Computed values

r2SCAN+rVV10 predicts that chromium hexafluoride in R-3, No. 148 (at 4 GPa) has a lowest optical phonon at the zone centre (negative if imaginary) of 143.9 cm⁻¹.
r2SCAN+SOC predicts that Al4N3As in Cm, No. 8 has a density of states within about 0.4 eV of the Fermi level of 0.033 states/eV per atom.
DFT-PBEsol gives the lithium hafnium platinum oxide Li4HfPtO6 in C2, No. 5 a volume of 9 Å³ per atom.
DFT-r2SCAN predicts that intermetallic MoNi in P4/mmm, No. 123 (in the unit cell of MoIr) (remark: doubtful: the cells may be in different spin or electronic states, so their differences needn't come from the stated change) has a resistivity times mean free path, ρλ (in the basal plane) of 6.174 10⁻¹⁶ Ω m² and a resistivity times mean free path, ρλ (along c) of 9.819 10⁻¹⁶ Ω m².
DFT-HSE06 gives intermetallic TiCu2Sn in P4/mmm, No. 123 a formation energy of -0.1 eV per atom.
DFT-r2SCAN predicts that the lead rhodium chloride PbRhCl6 in R-3m, No. 166 (in the unit cell of BaRhCl6) has a theoretical band gap of 0.0 eV.
DFT-PBEsol gives intermetallic LuZrRu2 in Fm-3m, No. 225 a density of states within about 0.4 eV of the Fermi level of 0.514 states/eV per atom, a shear modulus (Hill average) of 77.41 GPa, a Young's modulus (Hill average) of 202.1 GPa, a highest zone-centre vibration of the computed cell of 181.1 cm⁻¹, an energy of mixing from LuRu and ZrRu in the Pm-3m structure of -36.61 meV/atom and a Poisson's ratio (Hill average) of 0.305.
BEEF-vdW gives the tungsten ruthenium silicide WRu5Si4 in P4/mmm, No. 123 a volume of 13 Å³ per atom.
DFT-r2SCAN predicts that Hg3Se2Te in P3m1, No. 156 has a density of 7.785 g/cm³, a mean distance to the nearest neighbour of 2.705 Å, a lattice constant a of 4.463 Å, a lattice constant c of 21.94 Å and a mean distance from the Hg site to its 4 nearest neighbours of 2.738 Å.
DFT-HSE06 predicts that the silver gold gallium selenide AgAuGa2Se4 in I-4, No. 82 has a theoretical smallest direct gap of 0.787 eV and a hole mass (harmonic mean over directions) of 0.207 m_e.
r2SCAN+rVV10 predicts that ordered Ta0.5Nb0.5OI2 in Cm, No. 8 (remark: doubtful) has a mean electron effective mass of 0.95 electron masses.
DFT-HSE06 predicts that HfAl2Mn3 in P4/mmm has a formation energy of -0.1 eV per atom.
PBEsol+DMFT gives Ba2MnO2Cl2 in I4/mmm, No. 139 (in the unit cell of Sr2MnO2Cl2) a largest lasting moment of a d shell in the paramagnet of 4.785 μB and a largest instantaneous moment of a d shell of 4.807 μB.
DFT-HSE06 gives scheelite-type yttrium orthovanadate a theoretical band gap of 4.5 eV. Measurements on YVO4 (I41/amd) find a band gap of 3.8 eV.
DFT (LDA) predicts that ordered Ta0.5Nb0.5Mo in P4/mmm, No. 123 has a density of states within about 0.2 eV of the Fermi level of 0.574 states/eV per atom and a mean Fermi velocity of 7.655 10⁵ m/s.
DFT (LDA) predicts that ordered HgGa0.5Al0.5 in C2/m, No. 12 has a density of states within about 0.2 eV of the Fermi level of 0.334 states/eV per atom.
DFT-r2SCAN predicts that B1 zinc(II) oxide (-0.5% [001] uniaxial strain) (remark: without LO-TO splitting) has a highest zone-center phonon frequency of 258 cm⁻¹. In the lab, unstrained ZnO (P63mc) shows a highest zone-centre phonon of 551.7 cm⁻¹ (single crystal, 10 K, inelastic neutron scattering).
DFT-PBEsol predicts that Cd2Pt3Si in R-3m has a formation energy of -0.5 eV per atom.
r2SCAN+rVV10 predicts that intermetallic MoRu2Ni in P-6m2, No. 187 has a density of states within about 0.2 eV of the Fermi level of 1.252 states/eV per atom and a mean Fermi velocity of 3.235 10⁵ m/s.
DFT-PBEsol gives LaCr2Si2C in P4/mmm, No. 123 a volume of 14 Å³ per atom.
Tersoff (force field) predicts that ordered Ge0.375Si0.625 in R3m, No. 160 (-0.8% [0001] uniaxial strain) has a lowest optical phonon at the zone centre (negative if imaginary) of 78.03 cm⁻¹.
HISS predicts that ordered Lu2Pt2Al0.5Ga0.5 in C2/m, No. 12 has a density of states within about 0.4 eV of the Fermi level of 0.435 states/eV per atom and an energy of mixing from Lu2Pt2Al and Lu2Pt2Ga in the Immm structure of -2.263 meV/atom.
mTASK predicts that Al3InP3As in Pmm2 has a theoretical smallest direct gap of 2.792 eV.
DFT-HSE06 gives CaSF in C2/m, No. 12 a theoretical band gap of 3.1 eV.
DFT-r2SCAN gives intermetallic Ta2NbIr in Fm-3m, No. 225 an electron-phonon coupling constant λ of 0.161 and an electrons' mean free path at 300 K of 20.07 nm.
DFT (LDA) predicts that intermetallic BaNiIn in P63/mmc, No. 194 (remark: doubtful: it includes the strain energy of another functional's geometry) has a formation energy of -0.1 eV per atom.
DFT-PBEsol gives Cs3NbSe3Te in R3m, No. 160 a formation energy of -1.0 eV per atom.
DFT-HSE06 predicts that the lead calcium fluoride PbCaF4 in I41/amd, No. 141 has a density of 5.747 g/cm³, a mean distance to the nearest neighbour of 2.434 Å, a lattice constant a of 5.741 Å, a lattice constant c of 11.33 Å and a mean distance from the Pb site to its 8 nearest neighbours of 2.542 Å.
PET-OMat-S (machine-learned potential) predicts that Zr4S7Te in R3m (on the lattice of Sn4S7Te) has a lowest optical phonon at the zone centre (negative if imaginary) of 55.14 cm⁻¹.
DFT-PBEsol gives Rb2Ra2S2O in Cm, No. 8 a volume of 37 Å³ per atom.
DFT (LDA) predicts that CdSn2O2Br2 in C2/m, No. 12 (remark: doubtful: it includes the strain energy of another functional's geometry) has a formation energy of -1.3 eV per atom.
DFT-PBEsol gives ordered ZnS0.25Se0.5Te0.25 in P3m1, No. 156 (remark: without LO-TO splitting) a highest zone-center phonon frequency of 315 cm⁻¹.